{"formula": "ordered BiSbSe₀.₅Te₂.₅", "case": "Se_Te× (next to 1 Bi and 2 Sb) in a sheet, 20-atom cell", "xc": "DFT (r2SCAN)", "calculated widest gap near the Fermi level [eV]": 0.841, "calculated gap between filled and empty levels [eV]": 0.841}
{"formula": "ordered LiBa₀.₅Sr₀.₅F₃", "sg": "P4/mmm", "xc": "HSE06@PBE", "calculated widest gap near the Fermi level [eV]": 9.002, "calculated gap between filled and empty levels [eV]": 9.002}
{"formula": "AlPS4", "sg": "I-4", "case": "Ge substituting for P, 20% Ge", "xc": "r2SCAN+rVV10", "calculated widest gap near the Fermi level [eV]": 2.676, "calculated gap between filled and empty levels [eV]": 0.000}
{"formula": "ordered Ga₀.₅Al₀.₅Sb", "sg": "P3m1", "case": "Si_Sb (site 5 of 6), 1 in 18", "xc": "DFT-PBE", "calculated widest gap near the Fermi level [eV]": 0.408, "calculated gap between filled and empty levels [eV]": 0.000}
{"formula": "Rb3As5O9", "sg": "P31m", "case": "neutral O vacancy (2-fold site), 34-atom cell", "xc": "HSE06@PBE", "remark": "doubtful", "calculated widest gap near the Fermi level [eV]": 2.038}
{"formula": "hexagonal BaTiO₃", "case": "Fe_Ti (site 2 of 2), 1 in 6", "xc": "DFT (r2SCAN)", "remark": "doubtful", "calculated widest gap near the Fermi level [eV]": 0.969, "experimental value": "BaTiO3 (P4mm): band gap = 3.3 eV (n-type)"}
{"formula": "GaAl₂PAs₂", "sg": "Cm", "xc": "DFT (r2SCAN)", "calculated widest gap near the Fermi level [eV]": 1.765, "calculated gap between filled and empty levels [eV]": 1.765}
{"formula": "CaO (calcium oxide)", "sg": "I4/mmm", "case": "under +3% of biaxial strain in the (001) plane", "xc": "HSE06@PBE", "calculated widest gap near the Fermi level [eV]": 5.464, "calculated gap between filled and empty levels [eV]": 5.464, "experimental value": "unstrained CaO (rock-salt, Fm-3m): band gap = 7.09 eV"}
{"formula": "MgSbF₅", "sg": "P2₁/c", "xc": "WC", "calculated widest gap near the Fermi level [eV]": 4.145, "calculated gap between filled and empty levels [eV]": 4.145}
{"formula": "ordered ZnS₀.₅Se₀.₅", "sg": "P-4m2", "xc": "HSE06@PBE", "calculated widest gap near the Fermi level [eV]": 2.522, "calculated gap between filled and empty levels [eV]": 2.522}
{"formula": "ordered Ga₀.₄Al₀.₆As₀.₂Sb₀.₈", "sg": "Cm", "case": "As_Al× (site 2 of 3), 30-atom cell", "xc": "HSE06@PBE", "calculated widest gap near the Fermi level [eV]": 1.200, "calculated gap between filled and empty levels [eV]": 1.200}
{"formula": "Sn2Pb3SSe4", "sg": "Cm", "xc": "SCAN", "calculated widest gap near the Fermi level [eV]": 0.249, "calculated gap between filled and empty levels [eV]": 0.249}
{"formula": "ordered Ba₀.₅Sr₀.₅TiO₃", "sg": "I4mm", "xc": "DFT-PBEsol", "calculated widest gap near the Fermi level [eV]": 1.806, "calculated gap between filled and empty levels [eV]": 1.806, "experimental value": "Ba0.5Sr0.5TiO3 (alloy, Pm-3m): optical gap = 3.96 eV (film)"}
{"formula": "ordered AlP₀.₅As₀.₅", "sg": "R3m", "case": "Hg_Al (next to 1 As and 3 P), under +4.5% of biaxial strain in the (0001) plane ({111} on the underlying cubic axes), 1 in 14", "xc": "DFT (r2SCAN)", "calculated widest gap near the Fermi level [eV]": 1.466, "calculated gap between filled and empty levels [eV]": 0.000}
{"formula": "Ti2N2O", "sg": "Cmc21", "case": "neutral N interstitial, 30-atom cell", "xc": "r2SCAN0", "remark": "doubtful", "calculated widest gap near the Fermi level [eV]": 2.654}
{"formula": "SnSSe", "sg": "P3m1", "case": "under -1.2% of biaxial strain in the (0001) plane", "xc": "HSEsol", "calculated widest gap near the Fermi level [eV]": 1.553, "calculated gap between filled and empty levels [eV]": 1.553, "experimental value": "SnSSe (alloy, P-3m1): band gap = 1.59 eV (nanostructure, diffuse reflectance)"}
{"formula": "ordered ZrGe₀.₅Si₀.₅O₄", "sg": "I-4", "case": "V_O× (next to 1 Ge), 24-atom cell", "xc": "PBE0@PBE", "calculated widest gap near the Fermi level [eV]": 4.932, "calculated gap between filled and empty levels [eV]": 4.932}
{"formula": "stishovite (SiO₂)", "xc": "DFT-PBE", "calculated widest gap near the Fermi level [eV]": 5.411, "calculated gap between filled and empty levels [eV]": 5.411, "experimental value": "optical gap = 8.75 eV (single crystal, 290 K, optical absorption threshold)"}
{"formula": "ZnCr₂O₄ (zinc chromium oxide)", "sg": "I4₁/amd", "case": "N_O, 1 in 16", "xc": "PBE0", "remark": "doubtful", "calculated widest gap near the Fermi level [eV]": 2.584}
{"formula": "MgTa₂O₆ (magnesium tantalum oxide)", "sg": "Pmn2₁", "xc": "r2SCAN+D3(BJ)", "calculated widest gap near the Fermi level [eV]": 3.668, "calculated gap between filled and empty levels [eV]": 3.668, "experimental value": "MgTa2O6 (P42/mnm): optical gap = 4.28 eV (at an unstated temperature, from the absorption edge in transmission, on a single crystal)"}
{"formula": "2H-MoTe2", "sg": "P63/mmc", "xc": "rev-vdW-DF2", "calculated widest gap near the Fermi level [eV]": 0.697, "calculated gap between filled and empty levels [eV]": 0.697, "experimental value": "band gap = 0.96 eV (2H (alpha), 77 K, scanning tunneling spectroscopy)"}
{"formula": "Ba₂CaMoO₆ (barium calcium molybdenum oxide)", "sg": "I4/m", "case": "V_Ba×, 30-atom cell", "xc": "DFT-PBE", "calculated widest gap near the Fermi level [eV]": 2.087, "calculated gap between filled and empty levels [eV]": 0.000}
{"formula": "ZnGeO₃ ilmenite", "xc": "DFT-PBE", "calculated widest gap near the Fermi level [eV]": 2.087, "calculated gap between filled and empty levels [eV]": 2.087}
{"formula": "ordered Si₀.₅Ge₂.₅N₄", "sg": "Pm", "case": "Sb_Ge (site 2 of 5), 20% Sb", "xc": "PBEsol+D3(BJ)", "calculated widest gap near the Fermi level [eV]": 0.528, "calculated gap between filled and empty levels [eV]": 0.000}
{"formula": "CuPt-ordered Ga₀.₅Al₀.₅As", "case": "Al_Ga×, 28-atom cell", "xc": "PBE0@PBE", "calculated widest gap near the Fermi level [eV]": 2.357, "calculated gap between filled and empty levels [eV]": 2.357}
{"formula": "NaCoF4", "sg": "Cmmm", "case": "O substituting for F (next to 1 Co), 25% O", "xc": "hybrid DFT (HSE06)", "calculated widest gap near the Fermi level [eV]": 2.934, "calculated gap between filled and empty levels [eV]": 2.934, "net spin moment of the cell [μB]": 3, "largest spin moment on one atom [μB]": 2.037}
{"formula": "Ga4Te3S", "sg": "P3m1", "case": "neutral Te-on-S antisite, under -2% of biaxial strain in the (0001) plane, 32-atom cell", "xc": "HSE06@PBE", "calculated widest gap near the Fermi level [eV]": 0.766, "calculated gap between filled and empty levels [eV]": 0.766}
{"formula": "Hf2ZrTiO8", "sg": "Pm", "case": "neutral O vacancy (next to 1 Ti), 24-atom cell", "xc": "hybrid DFT (HSE06)", "calculated widest gap near the Fermi level [eV]": 3.092, "calculated gap between filled and empty levels [eV]": 1.502}
{"formula": "RuTe2", "sg": "Pa-3", "xc": "hybrid DFT (HSE06)", "calculated widest gap near the Fermi level [eV]": 0.942, "calculated gap between filled and empty levels [eV]": 0.942, "experimental value": "band gap = 0.39 eV (single crystal, optical absorption)"}
{"formula": "BiSbSTe₂", "case": "Sb_Te× (next to 2 Bi and 1 Sb) in a sheet, 20-atom cell", "xc": "hybrid DFT (HSE06)", "calculated widest gap near the Fermi level [eV]": 0.997, "calculated gap between filled and empty levels [eV]": 0.000}
{"formula": "ordered Sn₀.₅Si₀.₅O₂", "sg": "Pc", "case": "Sb_Si, 1 in 4", "xc": "revTPSS", "calculated widest gap near the Fermi level [eV]": 2.399, "calculated gap between filled and empty levels [eV]": 0.000}
{"formula": "Zn₆S₅Se", "sg": "P3m1", "case": "Seᵢ×, 36-atom cell", "xc": "HSE06@PBE", "calculated widest gap near the Fermi level [eV]": 1.895, "calculated gap between filled and empty levels [eV]": 1.895}